DFT results

ordered Mg0.25Cd0.25Zn0.5O [I-42m] by DFT (PBEsol) -> atomic volume 13 Å^3/atom
Cd4Hg2Se2TeS3 [C2], at 4 GPa by hybrid DFT (HSE06) -> atomic volume 26 Å^3/atom
ordered Cd0.25Hg0.25Zn0.5Se0.75Te0.25 [P1] by Stillinger-Weber (force field) -> atomic volume 27 Å^3/atom
ordered Mg0.4Cd0.4Hg0.2Se0.2Te0.8 [Cm] by vdW-DF-cx -> atomic volume 33 Å^3/atom
Co2NiSi3P6 [C2], +2.4% biaxial strain in the (010) plane by SevenNet-0 (machine-learned potential) (remark: doubtful: it relaxed to a cell whose proportions differ from the given one's by over 8%) -> atomic volume 16 Å^3/atom
In-Bi compound In3Bi2 [P-3m1] by MACE-MPA-0 (machine-learned potential) -> atomic volume 34 Å^3/atom
ordered Mg0.5Cd0.25Zn0.25O [I-42m], +1.6% biaxial strain in the (001) plane by DFT (r2SCAN) -> atomic volume 13 Å^3/atom
Hf-Pd compound HfPd3 [Pm-3m] by hybrid DFT (HSE06) -> atomic volume 16 Å^3/atom; vs expt.: HfPd3 (P63/mmc): volume 15.57 Å³/atom (diffraction)
ZrTeHCl [R3m] by BEEF-vdW -> atomic volume 22 Å^3/atom
RuRhP (ruthenium rhodium phosphide) [F-43m] by hybrid DFT (HSE06) -> atomic volume 14 Å^3/atom
B2PSb [R3m] by SevenNet-l3i5+D3(BJ) (machine-learned potential) -> atomic volume 14 Å^3/atom
MgCu4Tl [F-43m] by DFT (r2SCAN) -> atomic volume 15 Å^3/atom
Sc-Ti-Fe compound ScTi2Fe3 [P4/mmm] by hybrid DFT (HSE06) -> atomic volume 13 Å^3/atom
Nb-Fe compound Nb3Fe [Fm-3m] by hybrid DFT (HSE06) (remark: doubtful: a missing or small moment may come from starting with too little spin, or none) -> atomic volume 16 Å^3/atom
ReMoS3Te [P3m1], at 3 GPa by HSE06+D3(BJ) -> atomic volume 17 Å^3/atom
ordered Ba2Sb0.25As0.75 [Amm2] by DFT (PBEsol) -> atomic volume 37 Å^3/atom
Mg2YSi2 (magnesium yttrium silicide) [P4/mmm] by DFT (r2SCAN) -> atomic volume 20 Å^3/atom
BaGeS2 [Pm] by optB88-vdW -> atomic volume 27 Å^3/atom
Cd4SSeTe2 [R-3m], at 1.5 GPa by DFT (r2SCAN) -> atomic volume 24 Å^3/atom
LiCa2NSe [P4/mmm] by vdW-DF -> atomic volume 19 Å^3/atom
MgAl2Se4 [I-42m] by DFT (PBEsol) -> atomic volume 25 Å^3/atom
Ba2Cu3O5 (barium copper oxide) [Cmmm] by HISS -> atomic volume 15 Å^3/atom
Ta-Ru-Rh-Cu compound TaRuRhCu [Pmmm] by AM05 -> atomic volume 14 Å^3/atom
Y2Lu2O [P4/mmm] by DFT (PBEsol) -> atomic volume 22 Å^3/atom